Al3InP2Sb2 (Cm, #8), applied [010]–[001] shear of +1.5%
functional: DFT-r2SCAN
calculated E_g (direct): 1.054 eV

AlGa4As5 (R3m, #160), in the Ga4AlP5 lattice
functional: DD-r2SCANH
calculated E_g (direct): 2.425 eV
experiment: Al0.2Ga0.8As (alloy, F-43m): band gap = 1.76 eV (film, low temperature, -400 mV bias, photocurrent onset)

α-SnS (Pnma, #62), (001) plane strained biaxially by -1.5%
functional: CAM-B3LYP
calculated E_g (direct): 4.266 eV
experiment: unstrained SnS (orthorhombic puckered-layer (Pmcn), Pnma): smallest direct gap = 1.28 eV (300 K, polarized reflection/transmission)

Ag2SiTe3 (C2/c, #15)
functional: DFT-HSE06
calculated E_g (direct): 0.604 eV

Sr3PbO4 (Pm-3m), on the lattice of Sr3CaO4
functional: DFT-HSE06
calculated E_g (direct): 2.035 eV

Al3AsSb2 (I-4m2, #119), +1.5% axial strain in the [001] direction
functional: RS-DDH
calculated E_g (direct): 1.420 eV

SnGeO4 (Cmmm), +1.5% biaxial strain in the (001) plane
functional: B1WC
calculated E_g (direct): 2.441 eV

SnIr3Ti3Li3Si2 (Imm2, #44)
functional: DSH
calculated E_g (direct): 1.854 eV

Ga2InP2As (I-4m2, #119), (001) plane strained biaxially by +2.4%
functional: SCAN
calculated E_g (direct): 0.857 eV

ZrHfO4 (I-4m2, #119)
functional: WC
calculated E_g (direct): 4.232 eV

In2Ga2AlAs5 (I-4m2), -1.6% biaxial strain in the (001) plane
functional: DFT-r2SCAN
calculated E_g (direct): 0.803 eV

AcSr2NaTe2Se2 (P2/m, #10), +2% axial strain in the [010] direction
functional: DFT-HSE06
calculated E_g (direct): 2.072 eV

Hf2GeS4Se2 (Cm, #8), -1.5% axial strain in the [010] direction
functional: r2SCAN+rVV10
calculated E_g (direct): 0.761 eV

CuNa5SbAs (R3m, #160)
functional: mBJ
calculated E_g (direct): 1.563 eV

ThNa2As2 (P-3m1, #164), (11-20) plane strained biaxially by +2.4%
functional: mTASK
calculated E_g (direct): 2.589 eV

MoBaO4 (Cmcm, #63), in the SrMoO4 lattice
functional: BEEF-vdW
calculated E_g (direct): 3.892 eV
experiment: unstrained MoBaO4 (I41/a): band gap = 4.43 eV (Urbach fit of absorption edge)

BiHgNaS4 (I-4, #82)
functional: DFT (LDA)
calculated E_g (direct): 0.684 eV

LiYSTe (R-3m, #166)
functional: PBE0-1/3
calculated E_g (direct): 4.474 eV

GaInPSb (Pmm2, #25), (100) plane strained biaxially by +1%
functional: DFT-HSE06
calculated E_g (direct): 0.188 eV

PtSrTeO6 (P312, #149), (0001) plane strained biaxially by -3%
functional: DFT-HSE06
calculated E_g (direct): 4.486 eV

SnCd3S3Te (R3m, #160), in the Cd3ZnS3Te lattice
functional: DFT-HSE06
calculated E_g (direct): 1.718 eV

AlInO3 (Cmc21, #36)
functional: r2SCAN+D3(BJ)
calculated E_g (direct): 3.145 eV

Al2CaS4 (R-3m, #166)
functional: GW (G0W0 from r2SCAN)
calculated E_g (direct): 3.535 eV
experiment: Al2CaS4 (Fddd): optical gap = 4.83 eV (at 13 K, by optical absorption, on a single crystal)

Al2SrS4 (I422, #97)
functional: DSH
calculated E_g (direct): 5.922 eV